Simulation summary

Cl₄Cs₂Ge (001) surface (Pnma, no. 62) by r2SCAN+rVV10 => ionization potential 5.2 eV
CSi (Pbca, no. 61) by r2SCAN => shear modulus 193 GPa, Young's modulus 451 GPa [observed: CSi (phase not stated): shear modulus 190 GPa (ceramic); CSi (α, P63mc): Young's modulus 414 GPa (ceramic)]
Zr (I4/mcm, no. 140) by r2SCAN => volume 24 Å³ per atom [observed: Zr (Im-3m): volume 23.72 Å³/atom (diffraction)]
Al₆BrHNa₈O₂₆Si₆ (P1, no. 1) by r2SCAN => energy of formation -2.8 eV per atom
B₃La₃N (R3m, no. 160) by r2SCAN => net moment 0.1 μB per atom
yttrium scandium hafnium sulfide Y₂Sc₆Hf₃S₉ (Cm, no. 8), interstitial He atom (Heᵢ) by r2SCAN => binding energy of one added He atom -0.41 eV, volume that one added He atom takes up 3.3 Å³, change of the cell's net moment with one He atom added 0.00 μB
copper technetium oxide CuTcO₄ (I-4, no. 82) by HSE06 => calculated least direct gap 1.99 eV, calculated band gap with spin-orbit coupling 1.88 eV
K2Mg7Sn2As8 (P-4m2) by r2SCAN+rVV10 => calculated band gap 0.6 eV
Ag3AlSb2S6 (R-3), (10-14) surface by r2SCAN+rVV10 => surface energy 0.5 J/m²
lead manganese oxide Pb₂Mn₅O₁₂ (P-1, no. 2) by r2SCAN+U+rVV10 => bulk modulus 72 GPa
C₃N₆Y₂ (C2/m, no. 12) by r2SCAN => density 3.53 g/cm³, energy above competing phases -216 meV/atom, cohesive energy 6.37 eV/atom
BGaMg₂O₅ (Pbam, no. 55) by r2SCAN => net moment 0.0 μB per atom